Compound	Symmetry	System	Method	Average volume per atom [A^3/atom]	lab value
SbOCl5	R3	-	r²SCAN+D3	28.1	-
CrKO₂	P6₃/mmc	-	r²SCAN+rVV10	11.8	CrKO2 (R-3m): volume 11.97 Å³/atom (diffraction)
Fe₂NiO₄	Pmma	-	r2SCAN	10.4	-
BiInS₂	P2₁/m	-	r²SCAN+rVV10	26.4	-
ClIY	P2₁/m	-	r²SCAN+rVV10	32.6	-
Bi₂BrI	C2/m	-	r²SCAN+D4	38.9	-
AgB₂Se₄Tl	P2/m	-	r²SCAN+rVV10	22.6	-
MnSb₂	P4₃2₁2	-	r²SCAN+rVV10	28.1	-
LaMoN₃	R3c	-	r2SCAN	13.1	-
ZnS2O7	P21	-	r2SCAN	13.2	-
BGaO₄Pb	P2₁/m	-	r2SCAN	12.2	BGaO4Pb (Pnma): volume 12.14 Å³/atom (299 K, diffraction)
AuO₂Tl	Cmcm	-	r2SCAN	19.1	-
Al₃F₁₃Zn₂	R3̄m	-	PBE	21.6	-
Rb3Cr5O10	Cm	-	r²SCAN+rVV10	13.5	-
CaCo2O4	P21/m	-	r²SCAN+U	10.7	-
Ni₂RuSe₆	Pbca	-	r2SCAN	18.1	-
AlO₄Sb	P2₁2₁2	-	r2SCAN	10.1	-
Ge₃MnSr	P6₃/mmc	-	PBE	19.6	-
ITl	I4₁/a	-	r²SCAN+rVV10	37.8	ITl (Pm-3m): volume 36.99 Å³/atom (diffraction)
AlB2-type B₂Ti	-	-	r2SCAN	8.5	volume 8.55 Å³/atom (diffraction)
Fe2B2O5	P-1	-	r²SCAN+U	10.1	-
AcBiPd₂	Fm3̄m	-	r2SCAN	23.9	-
AuInP₂	C222₁	-	r²SCAN+rVV10	27.9	-
LuCuOSe	P4/nmm	-	r²SCAN+rVV10	15.5	-
CoF4	Cmce	-	r²SCAN+U	12.2	-
IrSnY	P6̄2m	spin-restricted	r2SCAN	21.1	-
BaO₄SrV	Cc	-	r²SCAN+U	16.9	-
N₃ScTa₃	P6₃mc	spin-restricted	r2SCAN	11.9	-
CrN₅Sr₂V	Cc	-	r2SCAN	14.8	-
BeFI	C222₁	-	HSE06+D3	20.3	-
B₂MnO₆Tc	R3̄	-	r²SCAN+U	9.8	-
AcO₆RbTi₂	C222₁	-	r2SCAN	13.3	-